Computed values

| crystal | space group | system | theory | remark | result | experiment |
|---|---|---|---|---|---|---|
| SnSi3 | P3m1 | P substituting for Sn, 1 in 9 | DFT (PBE) | - | ΔE_sub -0.23 eV | - |
| A-type Y₂O₃ | - | - | RPBE | - | volume per atom 14.2 A^3/atom | Y2O3 (Ia-3): volume = 15.07 Å³/atom (298 K, diffraction) |
| (110) monoclinic In₂Si₂O₇ surface | C2/m, no. 12 | film thickness 10.4 Å | HSE06@PBE | - | calculated band gap 4.16 eV | - |
| (112̄0) rhombohedral HgZnS₂ surface | R3m, no. 160 | film thickness 5.9 Å | PBE+U | doubtful: it includes the strain energy of another functional's geometry | surface energy σ 0.25 J m-2 | - |
| rhombohedral InGaP₂ | R3m, no. 160 | P-site Ge (next to 1 Ga and 3 In), 6.25% Ge doping | DFT (PBEsol) | - | unit-cell edge length a 3.990 Å; cell length c 39.68 Å; average of the 4 shortest interatomic distances from the doping site 2.508 Å; ΔV_atom/V_atom 0.560 % | - |
| BiSbSe₃ | - | neutral vacancy on the Bi sublattice in a sheet, 35-atom simulation cell | DFT-LDA | doubtful | work function 5.61 eV | - |
| 3R-MoS₂ | - | nanosheet, number of layers: 5 | PBE+D3(BJ) | doubtful | E_vac − E_CBM 4.18 eV | MoS2 (P63/mmc): electron affinity = 4 eV |
| ScAuSi | P-6m2 | In substituting for Au, 1 in 8 | r2SCAN meta-GGA | - | near-Fermi-level density of states (DOS, window half-width ≈ 0.4 eV) 0.427 states/eV per atom | - |
| GaAlS3 | C2/m | (010) surface, 3.6 Å film | DFT (PBEsol) | - | average nearest-neighbor distance 2.233 Å; slab thickness between the outermost nuclei 3.423 Å; minimum atomic pair distance r_min 2.218 Å | - |
| trigonal CaMg₂Bi₂ | P3̄m1, no. 164 | - | PET-OMat-S+D3(BJ) (machine-learned potential) | - | volume per atom 29.3 A^3/atom | volume = 29.57 Å³/atom (173 K, diffraction) |
| (010) orthorhombic ZnTiO₃ surface | Pna2₁, no. 33 | film thickness 10.2 Å | HSE06 hybrid DFT | - | calculated band gap 4.24 eV | bulk ZnTiO3 (R-3): band gap = 3.06 eV |
| tetragonal Pb₂ZrTiO₆ | P4mm, no. 99 | neutral vacancy on the O sublattice (next to 1 Ti), supercell size: 30 atoms, reference: pure elements | MACE-MPA-0 (machine-learned potential) | - | defect formation enthalpy ΔHf 4.62 eV | - |
| orthorhombic WMoSSe₃ | Pmn2₁, no. 31 | nanosheet, number of layers: 3 | PBE+D3(BJ) | doubtful | VBM depth below vacuum 4.45 eV | - |
| CoCu₂ | - | thin (001)-oriented layer, t ≈ 11 Å, outermost Cu atoms replaced with Ni | DFT (PBEsol) | - | calculated band gap 0.00 eV | - |
| monoclinic YNbO₄ | P2/c, no. 13 | - | SevenNet-l3i5 (machine-learned potential) | - | wavenumber of the lowest-lying optical phonon at the Brillouin zone centre (negative if imaginary) 122.8 cm⁻¹ | - |
| (110) orthorhombic HfTiSi₄ surface | F222, no. 22 | film thickness 4.3 Å | DFT (PBEsol) | - | work function 3.76 eV | - |
| rhombohedral YScIn₂N₄ | R3̄m, no. 166 | Sc-site Ga, 1 out of 4 | PET-OMat-S (machine-learned potential) | - | ΔE_sub 4.33 eV | - |
| (100) monoclinic TaWSi₄ surface | C2/m, no. 12 | film thickness 16.0 Å | DFT (PBE) | - | average nearest-neighbor distance 2.609 Å; slab thickness between the outermost nuclei 14.50 Å; minimum atomic pair distance r_min 2.555 Å | - |
| dyscrasite (Ag₃Sb) | Pmm2, no. 25 | - | DFT (PBEsol) | - | near-Fermi-level density of states (DOS, window half-width ≈ 0.4 eV) 0.263 states/eV per atom | - |
| (010) monoclinic W₂MoCrN₄ surface | Cm, no. 8 | film thickness 5.7 Å | DFT (PBEsol) | - | average nearest-neighbor distance 2.015 Å; slab thickness between the outermost nuclei 4.117 Å; minimum atomic pair distance r_min 1.934 Å | - |
| (010) monoclinic TiIrSi₂ surface | P2₁/m, no. 11 | film thickness 6.0 Å | DFT (PBEsol) | - | near-Fermi-level density of states (DOS, window half-width ≈ 0.2 eV) 0.702 states/eV per atom | - |
| monoclinic Zn₄TeSSe₂ | Cm, no. 8 | - | Stillinger-Weber (force field) | - | incompressibility 79 GPa | - |
| (100) β-Ga₂O₃ surface | - | film thickness 6.0 Å | WC | - | E_vac − E_CBM 5.09 eV | electron affinity = 4 eV (single crystal, (100) face, photoemission spectroscopy) |
| HfNbCN | P-6m2 | - | DFT (PBEsol) | - | unit-cell edge length a 3.715 Å; cell length c 4.428 Å; density 9.331 g/cm3; average nearest-neighbor distance 2.145 Å; minimum atomic pair distance r_min 2.145 Å | - |
| (010) monoclinic Cd₅Se₂Te₃ surface | Cm, no. 8 | film thickness 6.9 Å | HSE06 hybrid DFT | - | calculated direct band gap 2.220 eV | - |
| (101̄0) hexagonal CsCdBr₃ surface | - | film thickness 19.8 Å | DFT-LDA | - | calculated band gap 2.77 eV | bulk CsCdBr3 (P63/mmc): optical gap = 4.1 eV (experimental value quoted from earlier work) |
| CrN | I4/mmm | neutral Cr vacancy, 32-atom cell, Cr-rich | DFT (PBE) | - | defect formation enthalpy ΔHf 1.62 eV | - |
| ZrPtSi | F-43m | - | DFT-LDA | - | calculated direct band gap 1.815 eV | - |
| B2 MgAg | - | - | PET-MAD-S 1.6 (machine-learned potential) | - | volume per atom 18.0 A^3/atom | volume = 17.64 Å³/atom (diffraction) |
| (112̄0) rhombohedral Zn₂SSe surface | R3m, no. 160 | film thickness 5.9 Å | DFT (PBE) | - | E_vac − E_CBM 3.72 eV | - |
| trigonal Ga₃AlAs₂Sb₂ | P3m1, no. 156 | - | DFT-LDA | - | unit-cell edge length a 4.123 Å; cell length c 13.58 Å | - |
| (112̄0) rhombohedral Sn₂SSe surface | R3̄m, no. 166 | film thickness 8.3 Å | optB86b-vdW | - | VBM depth below vacuum 4.67 eV | - |